Crystal & Symmetry & Case & Functional & Bulk modulus [GPa] & experimental value \\
\hline
InGa3SeS3 & P3m1 & - & PET-OMAD-S+D3(BJ) (machine-learned potential) & 40 & - \\
RbF & Fm-3m & on the lattice of CsF & DFT (LDA) & 13 & unstrained RbF (NaCl structure, Fm-3m): bulk modulus 26.2 GPa (298 K, adiabatic) \\
TaNbW2Al12 & Pmmm & - & PET-OMat-S (machine-learned potential) & 131 & - \\
In2GaAlSb4 & Pmm2 & - & DFT (PBEsol) & 47 & - \\
B₄Al₄N₅P₃ & Pm & - & PET-OMat-S (machine-learned potential) & 160 & - \\
AlB2-type YB2 & P6/mmm & - & PET-OMat-S (machine-learned potential) & 150 & - \\
Ru₂CoNiSi₈ & P2/m & - & PET-OMat-S (machine-learned potential) & 157 & - \\
scandium(III) nitride & F-43m & fixed InN cell & DFT (PBE) & 95 & ScN (Fm-3m): bulk modulus 221 GPa (powder, synchrotron XRD in a diamond anvil cell to 53.9 GPa) \\
Na₂Ag₂SeTe & P4mm & - & r2SCAN+D3(BJ) & 40 & - \\
WCo & P-6m2 & on the lattice of WRu & SevenNet-0 (machine-learned potential) & 89 & - \\
Sc2YAlO6 & R3 & - & MACE-MPA-0+D3(BJ) (machine-learned potential) & 176 & - \\
Mg₂Zn₂S₃Se & P3m1 & - & MACE-MPA-0 (machine-learned potential) & 59 & - \\
PbGeSi₁₄ & P-4m2 & - & GFN1-xTB (tight binding) & 75 & - \\
W3Mn & R-3m & - & PET-OMat-S (machine-learned potential) & 259 & - \\
AuCu3-type YSn3 & Pm-3m & - & DFT (LDA) & 69 & - \\
Ti₃Mo₅ & C2/m & - & PET-MAD-S 1.6 (machine-learned potential) & 165 & - \\
ZrSiS & P4/nmm & - & DFT (LDA) & 150 & bulk modulus 141 GPa (tetragonal PbFCl-type, high-pressure synchrotron XRD) \\
ZnInAlO₄ & Imma & - & MACE-MPA-0+D3(BJ) (machine-learned potential) & 169 & - \\
SmHfSi & I4/mmm & - & MACE-MPA-0 (machine-learned potential) & 75 & - \\
PbGeSi2O8 & C2/m & - & SevenNet-0 (machine-learned potential) & 228 & - \\
Zn₄STe₂Se & Pmm2 & - & Stillinger-Weber (force field) & 81 & - \\
CaGaAl2As & P3m1 & - & PET-OMAD-S (machine-learned potential) & 54 & - \\
CaCuV₄O₁₂ & P-1 & - & PET-OMat-S (machine-learned potential) & 35 & - \\
Mg₂SnGeO₆ & R3 & - & rigid-ion Morse (force field) & 165 & - \\
Rb₄GaVF₁₂ & P-3m1 & - & r2SCAN+D3(BJ) & 22 & - \\
vanadium(IV) oxide & Fm-3m & - & DFT (r2SCAN) & 274 & VO2 (monoclinic M1, P21/c): bulk modulus 194 GPa (single crystal, 300 K, single-crystal XRD equation of state) \\
Li₄AsI & I4/mmm & - & PET-OMAD-S (machine-learned potential) & 24 & - \\
AgSn₂ & Fm-3m & - & DFT (PBE) & 55 & - \\
Mo2Ni3Ag3 & Pm & - & PET-OMat-S (machine-learned potential) & 138 & - \\
Nb2WMoS8 & Pmm2 & - & PBE+D3(BJ) & 57 & - \\
Ag₂PbGeO₄ & P-3m1 & - & SevenNet-l3i5 (machine-learned potential) & 95 & - \\
MnFe₇B₄ & Cmm2 & - & MACE-MPA-0 (machine-learned potential) & 210 & - \\